Calculated properties

Calculations on GaGe$_{2}$Si$_{15}$Te$_{2}$ [Cmc2$_{1}$, No. 36] with r2SCAN+D4 yield a volume of 22 Å3/atom.

With r2SCAN+U, we obtain for Ca33Mn4GeO38 [R3] a volume of 14 Å3/atom.

With r2SCAN+rVV10, we obtain for As$_{8}$Ho$_{5}$InO$_{32}$Tl$_{2}$ [Pmm2, No. 25] a modulus of elasticity in shear of 58 GPa and a modulus of elasticity of 153 GPa.

With r2SCAN+rVV10, we obtain for Ca$_{4}$InO(021) [Cmcm, No. 63] a surface energy per unit area of 0.8 J/m².

With r²SCAN, we obtain for CrPSe3 [C2/m] a formation energy from the elements of -0.4 eV atom⁻¹.

With r2SCAN+U+rVV10, we obtain for CuO [P2$_{1}$/c, No. 14] a volume of 10 Å3/atom. Measurements on CuO (C2/c) find a volume of 10.11 Å³/atom (diffraction).

With r2SCAN+rVV10, we obtain for CoHfP [Pnma, No. 62] a compression modulus of 225 GPa.

Calculations on PSeSi [C2, No. 5] with rev-vdW-DF2 yield a mass density of 3.23 g/cc and an energy above the lowest-energy combination of other phases of 24 meV per atom.

With r²SCAN, we obtain for B$_{11}$Hf$_{7}$Rh$_{2}$ [P$\bar{3}$m1, No. 164] a magnetic moment of 0.0 μB/atom.

With r2SCAN+U, we obtain for Ba$_{2}$Fe$_{2}$O$_{5}$ [P2$_{1}$, No. 4] a formation energy from the elements of -2.3 eV atom⁻¹.

Calculations on Au$_{3}$Pt$_{13}$Zr$_{4}$ [P$\bar{3}$m1, No. 164] with PBEsol yield a formation energy from the elements of -0.8 eV atom⁻¹.

Calculations on Mo$_{2}$O$_{11}$Ta$_{2}$ [C2/m, No. 12] with HSE06 yield a calculated E$_{g}$ (direct) of 3.35 eV.

Calculations on BaIrSb$_{2}$ [Cmcm, No. 63] with r2SCAN+rVV10 yield a volume of 27 Å3/atom.

With r²SCAN, we obtain for Au$_{5}$Ge$_{3}$La$_{2}$ [Ibam, No. 72] a magnetic moment of 0.0 μB/atom.

Calculations on Mo$_{24}$Se$_{31}$ [P$\bar{1}$, No. 2] with r²SCAN yield a volume of 22 Å3/atom.

Calculations on Ge$_{3}$Li$_{4}$Pd$_{8}$Rh$_{4}$Si$_{3}$ [C2/m, No. 12] with r2SCAN+rVV10 yield a magnetic moment of 0.0 μB/atom.

Calculations on TiO(SO$_{4}$)·H$_{2}$O [P$\bar{1}$, No. 2] with r²SCAN yield a volume of 12 Å3/atom.

Calculations on Fe$_{2}$O$_{10}$Se$_{3}$ [C2/c, No. 15] with r2SCAN+U yield a volume of 14 Å3/atom.

Calculations on CoTe$_{2}$V [P$\bar{3}$m1, No. 164] with r²SCAN yield a compression modulus of 79 GPa.

With r²SCAN, we obtain for CuRu2I6 [Cm] (remark: with spin-orbit coupling) an energy above the lowest-energy combination of other phases of 44 meV per atom.

With r2SCAN, without spin-orbit coupling, over all directions, we obtain for double perovskite AlO$_{6}$Sr$_{2}$Ta a m$_{e}$* of 1.01 mₑ.

With r²SCAN, we obtain for CaCuFS [P4/nmm, No. 129] a magnetic moment of 0.0 μB/atom.

Calculations on Lu2Zn6Th2O6S7 [P3m1] with r²SCAN yield a calculated VBM–CBM gap of 0.2 eV.

With HSE06, we obtain for BaCu$_{3}$FGd$_{12}$O$_{23}$ [P1, No. 1] a calculated VBM–CBM gap of 2.4 eV.